formula & symmetry & case & functional & remark & volume per atom [Å³ per atom] & observed \\
\hline
VFeRhPt & Pmmm & at 3 GPa & DFT-PBEsol & doubtful & 13 & - \\
Li$_6$TaBiO$_8$ & Fmm2 & -3% axial strain in the [010] direction & DFT-r2SCAN & - & 10 & - \\
Y2Cu4Bi5 & I4/mmm & - & DFT-HSE06 & - & 23 & - \\
WRu & P4/nmm & - & DFT-r2SCAN & - & 15 & - \\
Cr$_3$Au$_5$ & Cmmm & at 2 GPa & DFT-PBEsol & not the ground state & 16 & - \\
MnAg$_2$ & C2/m & (010)-plane biaxial strain: +1% & DFT-PBEsol & - & 16 & - \\
Zr$_4$HfTaMo$_2$C$_8$ & C2/m & (001)-plane biaxial strain: +2% & DFT-PBEsol & - & 12 & - \\
ScB$_{12}$ & Fm$\bar{3}$m & - & DFT (LDA) & - & 8 & volume 7.80 Å³/atom (diffraction) \\
Sc$_2$AuTl & P4/mmm & - & optB88-vdW & - & 21 & - \\
BeCu$_2$ZrS$_4$ & P1 & - & PET-MAD-S 1.6 (machine-learned potential) & - & 18 & - \\
TiO$_2$ & P6$_3$/mmc & at 6 GPa & GFN1-xTB (tight binding) & - & 20 & TiO2 (P42/mnm) at ambient pressure: volume 10.41 Å³/atom (diffraction) \\
Ti$_3$WC$_2$N$_2$ & R$\bar{3}$m & - & PET-OMAD-S (machine-learned potential) & - & 10 & - \\